DFT results

| crystal | symmetry | system | method | remark | theoretical band gap [eV] | lab value |
|---|---|---|---|---|---|---|
| Sr$_2$HfO$_4$(010) surface | Pbam, no. 55 | 10.3 Å thick film | PBE0@PBE | - | 5.05 | - |
| dinickel silicide (Ni$_2$Si) | P$\bar{6}$2m, no. 189 | - | AM05 | - | 0.00 | Ni2Si (Pnma): band gap = 0 eV (metallic, no gap) |
| hafnium zirconate (HfZrO$_4$) | I4$_1$/a, no. 88 | - | HSE06@PBE | - | 6.25 | - |
| K$_2$Na$_4$MnCl$_8$ | I4/mmm, no. 139 | - | HSE06 | - | 4.87 | - |
| In$_3$GaTe$_2$Se$_2$ | Cm, no. 8 | isolated sheet, 2-layer | HSE06 | - | 1.38 | - |
| CdMg$_2$O$_3$ | R3, no. 146 | - | LDA | - | 1.52 | - |
| InAlS$_3$ | R3c, no. 161 | - | PBE0@PBE | - | 3.33 | - |
| TiFeSb | - | slab cut parallel to the (110) plane, ≈8 Å thick, Ti → Mn substitution at the outermost Ti sites | PBEsol | doubtful | 0.00 | - |
| SiCO$_4$(110) surface | C222$_1$, no. 20 | 13.3 Å thick film | PBE+D3(BJ) | - | 2.87 | - |
| θ-Al2O3 | C2/m | (001) surface, 22.0 Å film | HSE06@PBE | - | 4.62 | bulk Al2O3 (θ, C2/m): band gap = 7.4 eV |
| monoclinic RbK5Cl6 | C2/m | - | HSE06@PBE | - | 6.54 | - |
| NBT (NaBiTi$_2$O$_6$) | R3, no. 146 | - | HSE06 | - | 3.94 | Na0.5Bi0.5TiO3 (alloy, R3c): optical gap = 3.03 eV (ceramic, direct-gap Tauc plot, UV-visible Tauc plot) |
| PdPt2Ni12 | C2/m | - | PBE | - | 0.00 | - |
| WMoSe4 | C2/m | - | r2SCAN | - | 1.03 | Mo0.5W0.5Se2 (monolayer, P63/mmc): optical gap = 1.57 eV (monolayer, 300 K, photoluminescence) |
| TmZn | Pm-3m | - | WC | - | 0.00 | - |
| Cd6Hg2MgZnTe10 | Pm | - | PBE0@PBE | - | 1.62 | - |
| InBP2 | R3m | (11-20) surface, 3.6 Å film | r2SCAN | - | 1.42 | - |
| ZnTe | F-43m | (110) surface, 12.9 Å film | PBE | - | 1.73 | bulk ZnTe (F-43m): band gap = 2.26 eV (bulk) |
| BaSe2 | C2/c | - | r2SCAN | - | 1.05 | - |
| cadmium diphosphide (CdP$_2$) | I4$_1$22, no. 98 | - | r2SCAN | - | 0.99 | CdP2 (phase not stated): band gap = 2.02 eV |
| L11 NiCu(10$\bar{1}$0) surface | - | 4.3 Å thick film | AM05 | - | 0.00 | - |
| 1T-vanadium(IV) telluride | P$\bar{3}$m1, no. 164 | isolated sheet, 2-layer | optB86b-vdW | - | 0.00 | - |
| Si4C3Ge | Cm | (010) surface, 8.1 Å film | PBEsol | - | 0.54 | - |
| CaMg$_2$Bi$_2$ | P$\bar{3}$m1, no. 164 | - | WC | - | 0.39 | - |